{"compound": "ordered K2Na0.5Li0.5P", "space_group": "C2/m", "method": "PET-OMat-S+D3(BJ) (machine-learned potential)", "volume per atom [Å3/atom]": 27.7}
{"compound": "La6As2P3Se", "space_group": "P-1", "system": "neutral vacant P site (site 1 of 2), 36 atoms per supercell", "method": "PBEsol", "near-Fermi-level density of states (DOS, window half-width ≈ 0.4 eV) [states/eV per atom]": 0.354}
{"compound": "Np", "space_group": "P4/nmm", "system": "(100) surface, 4.6 Å film", "method": "MS-B86bl", "remark": "doubtful: it includes the strain energy of another functional's geometry", "specific surface energy [J m⁻²]": 2.19}
{"compound": "CuBS2", "space_group": "I-42d", "system": "substitutional Pb on the Cu site, with 10% lead", "method": "PBEsol", "remark": "doubtful", "total spin moment ms of the cell [Bohr magnetons]": 0.178, "maximum atom-resolved spin moment [Bohr magnetons]": 0.015}
{"compound": "Li2O", "space_group": "Pnma", "system": "(001) surface, 14.6 Å film", "method": "WC", "electron affinity [eV]": 1.08}
{"compound": "Zr3S3Se2Te", "space_group": "P3m1", "method": "rVV10", "formation energy per atom [eV per atom]": -1.42}
{"compound": "Nb4N5(110)", "space_group": "I4/m", "system": "4.8 Å slab", "method": "r2SCAN", "⟨dNN⟩ [Å]": 2.005, "distance between the top and bottom atomic planes of the slab [Å]": 4.253, "minimum interatomic distance [Å]": 1.962}
{"compound": "ordered Mg0.25Hg0.5Zn0.25Te(11-20)", "space_group": "R3m", "system": "4.5 Å slab", "method": "HSE06", "calculated band gap [eV]": 2.55}
{"compound": "MgZn2O3(11-20)", "space_group": "P-3m1", "system": "6.0 Å slab", "method": "optB88-vdW", "calculated band gap [eV]": 0.80, "experiment": "MgZn2O3 (alloy, P63mc): band gap = 3.99 eV (film, optical transmission)"}
{"compound": "monoclinic ZrO2", "system": "substitutional Rh on the Zr site, substitution level 1/8", "method": "PBEsol", "total spin moment ms of the cell [Bohr magnetons]": 1, "maximum atom-resolved spin moment [Bohr magnetons]": 0.501}
{"compound": "Au5Ag", "space_group": "P-6m2", "system": "substitutional Zn on the Ag site, substitution level 1/4", "method": "rMS-RPBEl", "remark": "doubtful: it includes the strain energy of another functional's geometry", "substitutional energy [eV]": -0.41}
{"compound": "ordered GaP0.8Sb0.2(100)", "space_group": "I-4", "system": "13.2 Å slab", "method": "HSE06", "calculated band gap [eV]": 1.74}
{"compound": "Ga4AlAs2Sb3", "space_group": "Cm", "system": "neutral Ga-on-Sb antisite (site 2 of 3), 30-atom cell, from the pure elements", "method": "LAK", "remark": "doubtful: it includes the strain energy of another functional's geometry", "formation energy [eV]": 1.43}
{"compound": "In7Sn3", "space_group": "P6_3mc", "system": "substitutional Mg on the In site (6-fold site), substitution level 1/28", "method": "PBEsol", "unit-cell edge length a [Å]": 10.23, "c-axis length [Å]": 5.917, "volume change per atom [%]": 0.324}
{"compound": "YIr2Si2", "space_group": "Cmme", "system": "substitutional Ta on the Y site, substitution level 1/6", "method": "optB88-vdW", "near-Fermi-level density of states (DOS, window half-width ≈ 0.4 eV) [states/eV per atom]": 0.444}
{"compound": "LaAlWO6(11-20)", "space_group": "P312", "system": "10.1 Å slab", "method": "r2SCAN+D3(BJ)", "specific surface energy [J m⁻²]": 1.32}
{"compound": "Cd2GeTe4", "space_group": "I-42m", "method": "r2SCAN", "volume per atom [Å3/atom]": 35.5}
{"compound": "Ru2Si(001)", "space_group": "C2/m", "system": "10.8 Å slab", "method": "HSE06", "remark": "doubtful: it includes the strain energy of another functional's geometry", "specific surface energy [J m⁻²]": 2.52}
{"compound": "TiSi(010)", "space_group": "Cmmm", "system": "12.4 Å slab", "method": "LDA", "near-Fermi-level density of states (DOS, window half-width ≈ 0.2 eV) [states/eV per atom]": 0.716}
{"compound": "Ti6C2O", "space_group": "P4_2/mnm", "system": "substitutional B on the C site, with 25% boron", "method": "r2SCAN", "unit-cell edge length a [Å]": 5.006, "c-axis length [Å]": 9.325, "mean dopant-site bond length (CN = 6) [Å]": 2.167, "volume change per atom [%]": 1.706}
{"compound": "ordered Hf0.25Ti0.75As0.5P0.5(11-20)", "space_group": "P3m1", "system": "3.6 Å slab", "method": "HSE06", "remark": "doubtful: it includes the strain energy of another functional's geometry", "specific surface energy [J m⁻²]": 1.21}
{"compound": "TeAsCl", "space_group": "P3m1", "system": "2D sheet, 2-layer stack", "method": "MS0", "remark": "doubtful", "valence band maximum below the vacuum level [eV]": 3.97}
{"compound": "Lu2BiO2(101)", "space_group": "I4/mmm", "system": "10.9 Å slab", "method": "PBEsol", "remark": "doubtful", "work function Φ [eV]": 2.71}
{"compound": "In3Sn3Se8", "space_group": "R-3m", "system": "substitutional Cl on the Se site (next to 1 In and 3 Sn), substitution level 1/16", "method": "LDA", "remark": "doubtful: it includes the strain energy of another functional's geometry", "substitutional energy [eV]": -1.45}
{"compound": "Ba2CuP2O8(001)", "space_group": "C2/m", "system": "6.6 Å slab", "method": "HSE06", "remark": "not the ground state", "net spin moment [μB/atom]": 0.08}
{"compound": "Hf5In2", "system": "(100) film, about 13 Å thick ({211} on the underlying cubic axes), with Zr for the outermost Hf", "method": "PBEsol", "near-Fermi-level density of states (DOS, window half-width ≈ 0.2 eV) [states/eV per atom]": 1.158}
{"compound": "Sr2FeNbO6", "space_group": "P21/c", "method": "r2SCAN", "remark": "not the ground state; doubtful", "hole effective mass (harmonic mean over directions) [m0]": 0.693}
{"compound": "SrIrCuZn", "space_group": "R3m", "system": "neutral Cu-on-Zn antisite, 32-atom cell", "method": "r2SCAN", "mean outward displacement of first-shell atoms from the defect site [Å]": -0.018, "maximum host-atom displacement [Å]": 0.024}
{"compound": "ZrSHCl", "space_group": "R3m", "system": "neutral vacant Zr site, 28 atoms per supercell", "method": "r2SCAN+D3(BJ)", "remark": "doubtful", "total spin moment ms of the cell [Bohr magnetons]": 0.222, "maximum atom-resolved spin moment [Bohr magnetons]": 0.030}
{"compound": "LaScPtNiZn4", "space_group": "Amm2", "method": "LDA", "remark": "doubtful: it includes the strain energy of another functional's geometry", "formation energy per atom [eV per atom]": -0.48}
{"compound": "Nb2Co2Al", "space_group": "C2/m", "method": "HLE17", "near-Fermi-level density of states (DOS, window half-width ≈ 0.4 eV) [states/eV per atom]": 1.052}
{"compound": "Sr5O4", "space_group": "I4/m", "system": "substitutional W on the Sr site (5-fold site), substitution level 1/20", "method": "r2SCAN", "unit-cell edge length a [Å]": 8.320, "c-axis length [Å]": 5.139, "mean dopant-site bond length (CN = 5) [Å]": 2.416, "volume change per atom [%]": -1.995}